Compound	Symmetry	System	Method	Cell volume per atom [Å³ per atom]	measured
FeAuNi2	R-3m	-	EAM (force field)	12.9	-
SnGeS2	Pmn21	-	rev-vdW-DF2	22.7	-
Cr2OSI2	Pmm2	-	rev-vdW-DF2	22.9	-
Zr4C3N	Pm-3m	-	DFT-PBEsol	12.5	-
MoRe	Cmm2	external pressure of 3 GPa	DFT-PBE	15.3	-
CdSnO2	P4/nmm	-	r²SCAN+D3(BJ)	15.9	-
LiC	P63/mmc	-	r²SCAN+D3(BJ)	11.1	LiC (Immm): volume 11.99 Å³/atom (diffraction)
Hf3SnO8	P-4m2	external pressure of 6 GPa	DFT-PBEsol	10.7	-